Compound; Space group; Case; Theory; Result; experiment
Na2BiNbO6; R3; -; SevenNet-l3i5+D3(BJ) (machine-learned potential); "elastic stiffness coefficient c44 50.70 GPa; polycrystalline Poisson's ratio ν (Hill average) 0.309; vL (polycrystal) 5.839 km s⁻¹; speed of sound (shear waves, polycrystal) 3.067 km s⁻¹; Debye temperature derived from elastic moduli 437.9 K"; -
Ni2AuSn; Fm-3m; -; GGA-PBEsol; "elastic stiffness coefficient c44 75.30 GPa; polycrystalline Poisson's ratio ν (Hill average) 0.417"; -
TlPb; R-3m; -; PET-OMat-S (machine-learned potential); "elastic stiffness coefficient c44 14.67 GPa; polycrystalline Poisson's ratio ν (Hill average) 0.309; vL (polycrystal) 2.167 km s⁻¹; speed of sound (shear waves, polycrystal) 1.139 km s⁻¹; Debye temperature derived from elastic moduli 120.0 K"; -
LiCaZn2; F-43m; -; RPBE; "elastic stiffness coefficient c44 18.59 GPa; polycrystalline Poisson's ratio ν (Hill average) 0.378; vL (polycrystal) 4.274 km s⁻¹; speed of sound (shear waves, polycrystal) 1.895 km s⁻¹; Debye temperature derived from elastic moduli 238.8 K"; -
HgMgSe2; P6_3mc; -; SevenNet-l3i5+D3(BJ) (machine-learned potential); "elastic stiffness coefficient c44 10.77 GPa; polycrystalline Poisson's ratio ν (Hill average) 0.367; vL (polycrystal) 3.316 km s⁻¹; speed of sound (shear waves, polycrystal) 1.518 km s⁻¹; Debye temperature derived from elastic moduli 168.0 K"; -
In4AlAsSb4; R-3m; -; PET-OMAD-S (machine-learned potential); "elastic stiffness coefficient c44 34.31 GPa; polycrystalline Poisson's ratio ν (Hill average) 0.347; vL (polycrystal) 3.435 km s⁻¹; speed of sound (shear waves, polycrystal) 1.661 km s⁻¹; Debye temperature derived from elastic moduli 188.8 K"; -
MgCdZn2O4; P3m1; -; SevenNet-l3i5 (machine-learned potential); "elastic stiffness coefficient c44 30.00 GPa; polycrystalline Poisson's ratio ν (Hill average) 0.363; vL (polycrystal) 5.594 km s⁻¹; speed of sound (shear waves, polycrystal) 2.595 km s⁻¹; Debye temperature derived from elastic moduli 365.8 K"; -
Ag3Hg; Pm-3m; -; revPBE; "elastic stiffness coefficient c44 44.45 GPa; polycrystalline Poisson's ratio ν (Hill average) 0.362; vL (polycrystal) 3.309 km s⁻¹; speed of sound (shear waves, polycrystal) 1.540 km s⁻¹; Debye temperature derived from elastic moduli 192.9 K"; -
CoPtSi2Ge2; R-3m; -; PET-OMat-S (machine-learned potential); elastic stiffness coefficient c44 33.91 GPa; -
tantalum metal (Ta); Im-3m; -; revTPSS; elastic stiffness coefficient c44 88.71 GPa; C44 82.47 GPa (single crystal, 298 K, ultrasonic pulse superposition)
CdZn2S3; P3m1; in the unit cell of CdZn2Se3; Stillinger-Weber (force field); elastic stiffness coefficient c44 32.84 GPa; -
L12 TiAl3; Pm-3m; -; GGA-PBEsol; "elastic stiffness coefficient c44 83.48 GPa; polycrystalline Poisson's ratio ν (Hill average) 0.227; vL (polycrystal) 7.813 km s⁻¹; speed of sound (shear waves, polycrystal) 4.644 km s⁻¹; Debye temperature derived from elastic moduli 615.4 K"; "TiAl3 (I4/mmm): Poisson's ratio 0.18; TiAl3 (I4/mmm): Debye temperature 681 K (single crystal, 295 K, from elastic constants, ultrasonic velocities)"
YTaCu2Si4; P4mm; -; MACE-MPA-0 (machine-learned potential); elastic stiffness coefficient c44 90.46 GPa; -
C40 tungsten disilicide; -; -; GGA-PBEsol; "elastic stiffness coefficient c44 146.0 GPa; polycrystalline Poisson's ratio ν (Hill average) 0.225; vL (polycrystal) 6.680 km s⁻¹; speed of sound (shear waves, polycrystal) 3.979 km s⁻¹; Debye temperature derived from elastic moduli 553.5 K"; WSi2 (I4/mmm): Poisson's ratio 0.15 (single crystal, ultrasonic pulse echo at room temperature), Debye temperature 625 K (single crystal, from elastic constants, from pulse-echo elastic constants at room temperature)
Lu2GaAlO6; R3; -; GGA-PBEsol; "elastic stiffness coefficient c44 76.35 GPa; polycrystalline Poisson's ratio ν (Hill average) 0.311; vL (polycrystal) 6.066 km s⁻¹; speed of sound (shear waves, polycrystal) 3.175 km s⁻¹; Debye temperature derived from elastic moduli 471.9 K"; -
RuCoAs; P4/nmm; -; PET-OMat-S (machine-learned potential); elastic stiffness coefficient c44 66.07 GPa; -
GeSn5N8; I-4; -; PET-OMat-S (machine-learned potential); "elastic stiffness coefficient c44 75.82 GPa; polycrystalline Poisson's ratio ν (Hill average) 0.286; estimated Vickers hardness (empirical correlation) 6.774 GPa"; -
wurtzite HgSe; P63mc; -; r2SCAN+rVV10; "elastic stiffness coefficient c44 10.21 GPa; polycrystalline Poisson's ratio ν (Hill average) 0.393; vL (polycrystal) 2.943 km s⁻¹; speed of sound (shear waves, polycrystal) 1.238 km s⁻¹; Debye temperature derived from elastic moduli 135.2 K"; HgSe (F-43m): Poisson's ratio 0.361 (isotropic average of measured elastic constants), Debye temperature 151 K (from elastic constants, 10 MHz pulse-echo elastic constants)
In2NP; P-4m2; -; vdW-DF-C09; "elastic stiffness coefficient c44 40.14 GPa; polycrystalline Poisson's ratio ν (Hill average) 0.329; estimated Vickers hardness (empirical correlation) 4.948 GPa; vL (polycrystal) 4.814 km s⁻¹; speed of sound (shear waves, polycrystal) 2.432 km s⁻¹; Debye temperature derived from elastic moduli 296.2 K"; -
Mg4ZnO5; R-3m; -; SevenNet-l3i5+D3(BJ) (machine-learned potential); "elastic stiffness coefficient c44 84.36 GPa; polycrystalline Poisson's ratio ν (Hill average) 0.244; vL (polycrystal) 8.103 km s⁻¹; speed of sound (shear waves, polycrystal) 4.716 km s⁻¹; Debye temperature derived from elastic moduli 737.1 K"; -
Sr2CaHf3O9; P4/mmm; -; SevenNet-l3i5 (machine-learned potential); "elastic stiffness coefficient c44 68.21 GPa; polycrystalline Poisson's ratio ν (Hill average) 0.267; vL (polycrystal) 6.397 km s⁻¹; speed of sound (shear waves, polycrystal) 3.606 km s⁻¹; Debye temperature derived from elastic moduli 494.6 K"; -
InGa3Al2N6; P3m1; -; PET-OMAD-S (machine-learned potential); elastic stiffness coefficient c44 78.17 GPa; -
NaCl-type scandium monoselenide; -; -; DFT-LDA; elastic stiffness coefficient c44 27.31 GPa; -
ScBi2GaO6; R3; -; PET-OMat-S (machine-learned potential); "elastic stiffness coefficient c44 39.28 GPa; polycrystalline Poisson's ratio ν (Hill average) 0.312; vL (polycrystal) 4.510 km s⁻¹; speed of sound (shear waves, polycrystal) 2.356 km s⁻¹; Debye temperature derived from elastic moduli 331.1 K"; -
LiNaTa2O6; P4/mmm; -; SevenNet-l3i5+D3(BJ) (machine-learned potential); "elastic stiffness coefficient c44 63.94 GPa; polycrystalline Poisson's ratio ν (Hill average) 0.283; vL (polycrystal) 7.172 km s⁻¹; speed of sound (shear waves, polycrystal) 3.945 km s⁻¹; Debye temperature derived from elastic moduli 566.0 K"; -
Cd5S2Se2Te; I-4m2; -; PET-OMAD-S+D3(BJ) (machine-learned potential); elastic stiffness coefficient c44 20.80 GPa; -
BaSr2Ge3O9; P4/mmm; -; rigid-ion Morse (force field); "elastic stiffness coefficient c44 156.7 GPa; polycrystalline Poisson's ratio ν (Hill average) 0.275; vL (polycrystal) 7.174 km s⁻¹; speed of sound (shear waves, polycrystal) 3.998 km s⁻¹; Debye temperature derived from elastic moduli 587.4 K"; -
Sn3Ge3N8; R-3m; -; MACE-MPA-0 (machine-learned potential); "elastic stiffness coefficient c44 94.84 GPa; polycrystalline Poisson's ratio ν (Hill average) 0.262; estimated Vickers hardness (empirical correlation) 15.39 GPa; vL (polycrystal) 6.778 km s⁻¹; speed of sound (shear waves, polycrystal) 3.849 km s⁻¹; Debye temperature derived from elastic moduli 559.2 K"; -
SrPbSn2O6; P4/mmm; -; SevenNet-0 (machine-learned potential); "elastic stiffness coefficient c44 70.30 GPa; polycrystalline Poisson's ratio ν (Hill average) 0.269; vL (polycrystal) 5.779 km s⁻¹; speed of sound (shear waves, polycrystal) 3.249 km s⁻¹; Debye temperature derived from elastic moduli 447.0 K"; -
In2GaP3; P3m1; -; GFN1-xTB (tight binding); "elastic stiffness coefficient c44 26.09 GPa; polycrystalline Poisson's ratio ν (Hill average) 0.317; estimated Vickers hardness (empirical correlation) 4.396 GPa; vL (polycrystal) 4.992 km s⁻¹; speed of sound (shear waves, polycrystal) 2.586 km s⁻¹; Debye temperature derived from elastic moduli 295.0 K"; -
rock-salt HfN; Fm-3m; -; DFT-LDA; "elastic stiffness coefficient c44 130.4 GPa; polycrystalline Poisson's ratio ν (Hill average) 0.256; vL (polycrystal) 6.194 km s⁻¹; speed of sound (shear waves, polycrystal) 3.548 km s⁻¹; Debye temperature derived from elastic moduli 525.7 K"; C44 150 GPa (rock salt), Poisson's ratio 0.25 (cubic), Debye temperature 291 K (NaCl type, 298 K, diffraction, X-ray Debye-Waller factors)
Zn5SSe2Te2; R3m; -; SevenNet-l3i5 (machine-learned potential); elastic stiffness coefficient c44 17.06 GPa; -